Computed values

r2SCAN meta-GGA run on RbKMg2F6 (Fm-3m, No. 225) finished: net magnetic moment = 0.00 μB per atom
HSE06 hybrid DFT run on CdCl2-type cobaltous chloride (R-3m, No. 166) finished: theoretical least direct gap = 4.18 eV [observed: optical gap 3.35 eV (single crystal, charge-transfer absorption edge)]
GGA-PBE run on MgAlB4 (P6/mmm, No. 191) finished: density = 2.91 g/cm³, energy above competing phases = -31 meV/atom, cohesive energy = 5.13 eV/atom, states at Fermi level = 0.12 per eV per atom
r2SCAN meta-GGA run on ε-HfH2 (I4/mmm) (remark: metallic, and in good metals electrons carry most of the heat) finished: electronic thermal conductivity by Wiedemann Franz at 300 K = 55.00 W/(m K), Debye mean of the sound speeds = 1.61 km/s, highest sound speed in any direction = 4.64 km/s, lowest sound speed in any direction = 0.48 km/s, acoustic impedance of a polycrystal = 46.5 MRayl, least lattice thermal conductivity at 300 K by Cahill's model = 0.83 W/(m K)
HSE06 hybrid DFT run on strontium thioindate (Cmcm, No. 63) finished: theoretical band gap = 1.77 eV
r2SCAN+rVV10 run on LiCoN (P21/c, No. 14) finished: net magnetic moment = 0.00 μB per atom
r2SCAN+U run on Na2NiGaF7 (Imma) finished: largest atomic moment = 1.74 μB, magnetisation = 0.00 T, lead of parallel spins over the best other order = -6.3 meV per magnetic atom
DD-RSH-CAM with spin-orbit coupling run on LuSeBr (Pmmn, No. 59) finished: theoretical band gap = 3.72 eV
GGA-PBEsol run on BaYCuTe3 (Cmcm, No. 63) finished: volume = 29.8 Å³ per atom [observed: volume 30.44 Å³/atom (diffraction)]
r2SCAN+rVV10 run on Rb2AgGaI6 (P21/c) finished: volume = 37.1 Å³ per atom
r2SCAN, on the structure from r2SCAN+rVV10 run on CaCdSi2O4(OH)4 (P1, No. 1) finished: electronic permittivity in r2SCAN = 2.95
GGA-PBE run on Fe2Co3 (Pnma, No. 62) finished: largest atomic moment = 2.76 μB, magnetisation = 2.16 T, size of the spin polarisation at Fermi level = 62 %, lead of parallel spins over the best other order = 105 meV per magnetic atom
r2SCAN meta-GGA run on Co6NiPt (P-6m2, No. 187) finished: largest atomic moment = 2.00 μB, magnetisation = 1.54 T, size of the spin polarisation at Fermi level = 40 %, lead of parallel spins over the best other order = 111 meV per magnetic atom
r2SCAN meta-GGA run on VNiSn (P63/mmc, No. 194) finished: formation energy = -0.14 eV per atom
r2SCAN meta-GGA run on KNaMn4P4 (P4/mmm) finished: net magnetic moment = 0.00 μB per atom
GGA-PBE run on TiTa2Co2Si3 (Cmcm) finished: net magnetic moment = 0.00 μB per atom